rev-vdW-DF2 predicts that Se [P3221] has an effective mass of electrons of 0.37 mₑ. rev-vdW-DF2 gives cubic AlN [F-43m] a VRH Poisson's ratio of 0.246, a Vickers hardness (empirical model) of 18.23 GPa, a vL (polycrystal) of 10.58 km s⁻¹, a transverse sound velocity vt of the polycrystalline aggregate of 6.139 km s⁻¹ and a Debye temperature from elastic constants of 922.5 K. Measurements on AlN (P63mc) find a Poisson's ratio of 0.25 (ceramic, 298 K), a longitudinal speed of sound of 11.35 km/s and a transverse speed of sound of 6.4 km/s (from the single-crystal elastic constants). Measurements on AlN (wurtzite, P63mc) find a Vickers hardness of 1230 kgf/mm² and a Debye temperature of 962 K (for T < 300 K).